1. Ta2Al3C4 (tantalum aluminum carbide) (space group P6_3/mmc, No. 194), (11-20) in-plane biaxial strain of -2%: r2SCAN calculated energy band gap 0.00 eV
2. ditantalum pentoxide (Ta2O5) (space group Pbam, No. 55), biaxially strained by +2.4% in the (010) plane, cell otherwise fixed: LDA electron effective mass m* 0.67 m_0
3. KNaFeF4 (potassium sodium iron fluoride) (space group I4mm, No. 107), external pressure of 12 GPa: PBE+U highest spin moment of any atom 3.594 μB
4. TiSi2O6 (space group C2), -3.6% uniaxial strain along [010]: PBE largest Si–ligand distance in the first coordination shell 1.636 Å, average transverse strain 0.002 %
5. Ti2NbVO8 (titanium niobium vanadium oxide) (space group Cm, No. 8): PBEsol highest spin moment of any atom 1.328 μB
6. PPt2SbY2 (space group R3m, No. 160): PBE calculated density 8.819 g/cm^3, average nearest-neighbor distance 2.730 Å, length of lattice vector a 4.590 Å, unit-cell parameter c 22.31 Å, average distance from the P site to its 4 nearest neighbors 2.795 Å
7. MnFe3N (space group P4/mmm): MACE-MPA-0 (machine-learned potential) Hill-averaged shear modulus G_H 101.0 GPa, Young's modulus (Voigt–Reuss–Hill average) 258.1 GPa, C11 319.2 GPa, C12 125.2 GPa, C13 126.4 GPa, C33 353.4 GPa
8. CaINZn (space group R3m, No. 160): PBE calculated smallest valence-to-conduction band gap at the same k-point 0.203 eV
9. In2AlGaO6 (indium aluminum gallium oxide) (space group R3, No. 146), (0001) in-plane biaxial strain of +2%: PBEsol calculated smallest valence-to-conduction band gap at the same k-point 1.922 eV
10. vanadium tribromide (VBr3), two-dimensional structure, biaxially strained in plane by +1%: PBE highest spin moment of any atom 1.833 μB
11. ordered Ga0.2Al0.8As (space group Cm, No. 8), -1% [001] uniaxial strain: r2SCAN directional harmonic mean hole mass ⟨1/m_h*⟩⁻¹ 0.266 m_0, strain-induced change in total energy 1.021 meV atom⁻¹, uniaxial stress σ (positive in tension) -1.409 GPa
12. intermetallic MnCoNi2 (space group Pmmm, No. 47), (010) in-plane biaxial strain of +1.5%: PBE magnetic moment 0.00 μB/atom
13. BaSrTi2O6 (space group Amm2): GW (G₀W₀@PBE) calculated smallest valence-to-conduction band gap at the same k-point 3.514 eV [experimental value: BaSrTi2O6 (alloy, Pm-3m): smallest direct gap = 3.96 eV (film, optical transmittance)]
14. AlB2-type molybdenum diboride: PBEsol average DOS within approximately ±0.2 eV of the Fermi level 0.485 states/eV per atom, average Fermi velocity 6.482 10⁵ m/s, Hill-averaged shear modulus G_H 171.4 GPa, Young's modulus (Voigt–Reuss–Hill average) 436.3 GPa, C11 610.5 GPa, C12 140.3 GPa [experimental value: MoB2 (phase not stated): Young's modulus = 569 GPa]
15. MnSnNBi (space group P3m1): RPBE (remark: not the ground state) magnetic moment 1.00 μB/atom
16. CrB-type PtTh: r2SCAN shear sound speed (polycrystalline) 1.369 km s⁻¹, Debye temperature from elastic constants 158.6 K
17. TaSbO5 (space group P2/m), +0.8% biaxial strain in the (001) plane: PBE largest O–ligand distance in the first coordination shell 2.217 Å, out-of-plane strain ε_⊥ for the (001) orientation -0.694 %
18. MoSSe (space group P-3m1), -3% biaxial strain in the (0001) plane: PBE+D3(BJ) out-of-plane strain ε_⊥ for the (0001) orientation 1.176 %
19. cubic perovskite strontium zirconium trioxide: LAK (remark: doubtful) directional harmonic mean hole mass ⟨1/m_h*⟩⁻¹ 1.309 m_0
20. Cd3SSe2 (space group Immm, No. 71): PET-MAD-S 1.6 (machine-learned potential) average volume per atom 22.0 A^3/atom
21. Ga2SbBi (space group R3m), on the lattice of Al2SbBi: WC DOS at E_F 0.036 states/eV per atom
22. K2AgBiI6 (potassium silver bismuth iodide) (space group Fm-3m, No. 225): PET-OMAD-S (machine-learned potential) average volume per atom 41.9 A^3/atom
23. WMoS2Se2 (space group P-6m2), -4.5% biaxial strain in the (0001) plane: PBE+D3(BJ) static dielectric constant 13.8
24. PbTi2SnO6 (space group P4/mmm): PBEsol formation energy per atom -2.36 eV per atom
25. Hf2ZrSnS8 (hafnium zirconium tin sulfide) (space group P2/m, No. 10), (001) in-plane biaxial strain of +3.6%: PBE+D3(BJ) largest Hf–ligand distance in the first coordination shell 2.582 Å, out-of-plane strain ε_⊥ for the (001) orientation -2.192 %
26. Ge7Si (space group Cmm2), +1% biaxial strain in the (001) plane: Tersoff (force field) strain-induced change in total energy 2.492 meV atom⁻¹, average in-plane normal stress (+ tensile, − compressive) 1.743 GPa
27. Zr2TaNbSi4 (zirconium tantalum niobium silicide) (space group P2/m, No. 10), (100) in-plane biaxial strain of -2%: r2SCAN average volume per atom 17.9 A^3/atom
28. strontium hafnium oxide (SrHfO3) (space group Cmcm, No. 63), +1% [100] uniaxial strain: PBE largest O–ligand distance in the first coordination shell 2.108 Å, average transverse strain -0.182 %
29. α-GaPO4 (space group P3121): PBE electron effective mass m* 0.52 m_0
30. trigonal Te (space group P3121), +0.75% shear strain between [1-100] and [11-20]: PBE+D3(BJ) (remark: without LO-TO splitting) maximum zone-center phonon frequency (no LO-TO splitting) 127 cm-1 [experimental value: unstrained Te (P3221): highest zone-centre phonon = 142 cm⁻¹ (Raman)]
31. Cu2NF (space group P-4m2): revPBE+D3 average DOS within approximately ±0.2 eV of the Fermi level 0.323 states/eV per atom, average Fermi velocity 3.394 10⁵ m/s
32. Zr4Co7Ge6 (zirconium cobalt germanide) (space group Im-3m, No. 229): PBEsol length of lattice vector a 7.781 Å, calculated density 8.554 g/cm^3, average nearest-neighbor distance 2.489 Å, shortest Co nearest-neighbour distance 2.403 Å, largest Co–ligand distance in the first coordination shell 2.479 Å